## BSi2As (I-42d), under biaxial strain of +1% in the (100) plane, other dimensions fixed
MACE-MPA-0 (machine-learned potential) results
lowest zone-centre optic mode frequency (negative when imaginary): 92.78 1/cm

## stannite Ag2ZnSiSe4 (I-42m)
HSE06 results
max. Γ phonon freq. (computed cell): 419.9 1/cm

## Sn2TaSe4Te2 (C2/m), (001) biaxial strain, ε = +1%
HSE06+D3(BJ) results
cell volume per atom: 25.8 A^3/atom

## CdZn3SeTe3 (Amm2)
PET-OMat-S+D3(BJ) (machine-learned potential) results
lowest zone-centre optic mode frequency (negative when imaginary): 30.82 1/cm

## 3R-MoSe2 (R3m), -1.2% biaxial strain in the (0001) plane
r²SCAN+D3(BJ) results
cell length a: 3.266 Å
cell length c: 19.59 Å
D_calc: 6.989 g/cm3
mean nearest-neighbour (NN) spacing: 2.518 Å
shortest bond length from Mo to its first coordination sphere: 2.518 Å
first-shell Mo bond distance (max.): 2.519 Å
lab value: unstrained MoSe2 (2H, P63/mmc): density 6.9 g/cm³; unstrained MoSe2 (3-layer polytype, R3m): a = 3.292, c = 19.392 Å (powder)

## LiTaIrGa (F-43m)
r²SCAN results
electron effective mass m*: 0.37 m_e

## TaNbIn (I4mm)
r²SCAN+SOC results
mean density of states in a window of roughly ±0.2 eV centred on E_F: 0.705 states/eV per atom
average Fermi velocity: 3.846 10⁵ m/s

## CsAcF4 (P4/mmm)
PBEsol results
isotropic shear modulus μ (Hill approximation): 23.49 GPa
Young's modulus (Voigt–Reuss–Hill average): 61.20 GPa
elastic stiffness coefficient c11: 103.3 GPa
elastic stiffness coefficient c12: 32.22 GPa
elastic stiffness coefficient c13: 29.77 GPa

## Sn3Ge5 (R3m)
GFN1-xTB (tight binding) results
cell volume per atom: 27.6 A^3/atom

## tin dioxide (Pbca)
r²SCAN results
ΔE_f: -1.73 eV atom⁻¹
lab value: SnO2 (rutile, P42/mnm): formation enthalpy -138.8 kcal/mol, or -2.006 eV/atom

## distrontium cuprate (Immm), (010) biaxial strain, ε = +2%
r²SCAN results
calculated band gap: 0.00 eV
lab value: unstrained Sr2CuO3 (single-chain cuprate, Immm): band gap 1.5 eV

## LaAu2Si2 (I4/mmm)
TM results
mean density of states in a window of roughly ±0.2 eV centred on E_F: 0.257 states/eV per atom

## Ag4Zn2Si2Se3S5 (P1)
PBEsol results
D_calc: 4.928 g/cm3
mean nearest-neighbour (NN) spacing: 2.278 Å
cell length a: 6.446 Å
b: 6.693 Å
cell length c: 7.932 Å
average distance between S and its 4 nearest neighbours: 2.367 Å

## CuAgHgGeSe3Te (P1)
HISS results
energy of mixing ΔE_mix (reference states: Ag2HgGeSe3Te and Cu2HgGeSe3Te, both in space group Cm): 2.965 meV per atom

## La2NBi (P4/nmm)
LDA results
cell volume per atom: 26.1 A^3/atom

## Ga2SSe2 (Cm)
SevenNet-0 (machine-learned potential) results
isotropic shear modulus μ (Hill approximation): 14.86 GPa
Young's modulus (Voigt–Reuss–Hill average): 36.87 GPa
ν_H: 0.241
polycrystalline longitudinal sound velocity: 3.146 km s⁻¹
transverse elastic wave velocity in the polycrystal: 1.839 km s⁻¹
Debye temperature (elastic): 207.9 K

## D019 Fe3Sn, uniaxial [1-100] strain of -1%
PBEsol results
remark: without LO-TO splitting
maximum zone-center phonon frequency (no LO-TO splitting): 279 1/cm

## Hf3Pd (P4/mmm)
HSE06 results
calculated band gap: 0.00 eV

## SrAu2InSn (Imm2)
HSE03 results
cell volume per atom: 25.4 A^3/atom

## CdBe2Zn2Se5 (R3m)
r²SCAN results
harmonic average of the effective mass of holes over crystal directions: 0.503 m_e

## Al2BiSbTe4 (P2/m), under 2 GPa
r²SCAN results
lowest zone-centre optic mode frequency (negative when imaginary): -27.42 1/cm

## Na2In2SiGe3O12 (P1)
PBEsol results
calculated direct band gap: 2.849 eV

## Cu2Sb-type manganese aluminum germanide, (110) biaxial strain, ε = -2%
HSE06 results
magnetic moment per atom: 1.17 μ_B/atom
lab value: unstrained MnAlGe (Cu2Sb type, P4/nmm): saturation moment per atom 0.567 μB

## RuAl7 (Cmmm)
PBEsol results
remark: without LO-TO splitting
maximum zone-center phonon frequency (no LO-TO splitting): 374 1/cm

## TaRuAl (I4mm)
PBEsol results
Debye temperature (elastic): 393.3 K

## CsKBi2O4 (C2)
r²SCAN results
ε_∞ (isotropic average): 3.672
directionally averaged long-wavelength refractive index: 1.916

## Ga3BN2P2 (P3m1)
r²SCAN+D3(BJ) results
ΔE_f: -0.36 eV atom⁻¹

## HfTi2N2 (Immm)
HSE06 results
cell volume per atom: 12.2 A^3/atom

## Na4AuBr3 (Cmmm)
GAM results
harmonic average of the effective mass of holes over crystal directions: 0.854 m_e
isotropic shear modulus μ (Hill approximation): 9.50 GPa
Young's modulus (Voigt–Reuss–Hill average): 24.09 GPa
ν_H: 0.268
polycrystalline longitudinal sound velocity: 2.816 km s⁻¹

## Hf3ZrCN3 (Pm-3m)
r²SCAN results
ν_H: 0.225
polycrystalline longitudinal sound velocity: 6.634 km s⁻¹
transverse elastic wave velocity in the polycrystal: 3.952 km s⁻¹
Debye temperature (elastic): 571.2 K

## Pd2Ni4ZnCd5 (I4/mmm)
HSE06 results
mean density of states in a window of roughly ±0.4 eV centred on E_F: 0.300 states/eV per atom
energy of mixing ΔE_mix (reference states: PdNi2Zn3 and PdNi2Cd3, both in space group P4/mmm): 11.58 meV per atom

## NbGa3 (I4/mmm)
r²SCAN+SOC results
calculated band gap: 0.00 eV